First-principles data

According to PBEsol, Hf$_{3}$ZrV$_{4}$Sn$_{4}$ [Amm2] has a mean atomic volume of 18.8 Å^3/atom.
According to optPBE-vdW, Ag$_{2}$ZnPbTe$_{4}$ [I$\bar{4}$2m] (pressure: 3 GPa) has a mean atomic volume of 32.1 Å^3/atom.
According to MACE-MPA-0 (machine-learned potential), NbW$_{3}$Al$_{4}$ [Pm] has a mean atomic volume of 15.5 Å^3/atom.
According to PBEsol, RbMgTlF4 [I4mm] has a mean atomic volume of 16.2 Å^3/atom.
At the PBEsol level, Mg4SSe3 [Cm] shows a mean atomic volume of 25.2 Å^3/atom.
According to PET-OMAD-S (machine-learned potential), NaSr$_{2}$CsCl$_{6}$ [R3] has a mean atomic volume of 32.2 Å^3/atom.
According to r²SCAN, V$_{3}$Ru [Pm$\bar{3}$n] has a mean atomic volume of 13.4 Å^3/atom.
At the PBEsol level, In$_{3}$AlP$_{3}$As [R3m] shows a mean atomic volume of 24.7 Å^3/atom.
According to PBEsol, CoNi$_{3}$Ga$_{4}$Ge$_{4}$ [I$\bar{4}$2m] has a mean atomic volume of 14.2 Å^3/atom.
At the r²SCAN level, quartz (SiO$_{2}$) [P3$_{2}$21] ((0001) biaxial strain, ε = -2%) shows a mean atomic volume of 12.2 Å^3/atom. When unstrained SiO2 (P3221) is measured, the volume is 13.03 Å³/atom (diffraction).
At the PET-OMat-S (machine-learned potential) level, Mo3WN4 [P-6m2] (+1.6% uniaxial strain along [11-20]) shows a mean atomic volume of 10.3 Å^3/atom.
According to rVV10, HfTiSe4 [P2/m] (at 1 GPa) has a mean atomic volume of 23.5 Å^3/atom.
According to MACE-MPA-0 (machine-learned potential), Sc$_{2}$RuCo$_{3}$ [R$\bar{3}$m] has a mean atomic volume of 14.4 Å^3/atom.
At the HSE06 level, Zn4SSe3 [P3m1] (-0.5% biaxial strain in the (0001) plane) shows a mean atomic volume of 22.2 Å^3/atom.
At the PET-OMAD-S (machine-learned potential) level, ordered Mg$_{0.5}$Hg$_{0.5}$Te [I$\bar{4}$2d] (pressure: 2 GPa) shows a mean atomic volume of 32.4 Å^3/atom.
According to PBEsol, SmGaSe$_{2}$ [Pm] has a mean atomic volume of 22.5 Å^3/atom.
At the HSE06 level, MgNiO$_{2}$ [I4$_{1}$/amd] ((001) biaxial strain, ε = +1%) (remark: not the ground state) shows a mean atomic volume of 9.3 Å^3/atom.
At the PBEsol+D3(BJ) level, SrAgO$_{2}$ [P4/mmm] shows a mean atomic volume of 14.1 Å^3/atom.
According to LDA, NaLiGa$_{2}$Te$_{4}$ [I$\bar{4}$] has a mean atomic volume of 30.6 Å^3/atom.
At the HISS+SOC level, Ag$_{2}$Pd$_{3}$Zn [P4/mmm] shows a mean atomic volume of 15.6 Å^3/atom.
According to PET-MAD-S 1.6 (machine-learned potential), CaSc$_{2}$O$_{4}$ [Fd$\bar{3}$m] has a mean atomic volume of 13.3 Å^3/atom. Experiment gives CaSc2O4 (Pnma) a volume of 12.20 Å³/atom (diffraction).
At the HSE06 level, AcAg$_{2}$BSe$_{2}$S$_{2}$ [C2] shows a mean atomic volume of 21.6 Å^3/atom.
According to PBEsol, Li$_{5}$H$_{4}$F [C2/m] has a mean atomic volume of 8.0 Å^3/atom.
According to rev-vdW-DF2, ScCu4Zn [F-43m] has a mean atomic volume of 13.7 Å^3/atom.
At the HSE06 level, Pb$_{2}$LaNbO$_{6}$ [I4/m] shows a mean atomic volume of 15.3 Å^3/atom.
According to r2SCAN+rVV10, WOI4 [I4/m] has a mean atomic volume of 30.9 Å^3/atom.
According to PET-OMat-S (machine-learned potential), Au3Sn2Pb [R32] has a mean atomic volume of 24.7 Å^3/atom.
At the vdW-DF-cx level, SrZn$_{2}$F$_{6}$ [C2/m] ((001) biaxial strain, ε = -2.4%) shows a mean atomic volume of 14.4 Å^3/atom.
At the r²SCAN level, HfZr2TiO8 [Pm] (+2% biaxial strain in the (001) plane) shows a mean atomic volume of 20.1 Å^3/atom.
According to PBEsol, NiZnSi [Pmmm] has a mean atomic volume of 13.7 Å^3/atom.
According to r²SCAN, Al$_{2}$Ga$_{3}$P$_{4}$Sb [R3m] has a mean atomic volume of 21.9 Å^3/atom.
According to HSE06, CsK$_{2}$TlCl$_{4}$ [P2/m] ((001) biaxial strain, ε = +2.4%) has a mean atomic volume of 36.1 Å^3/atom.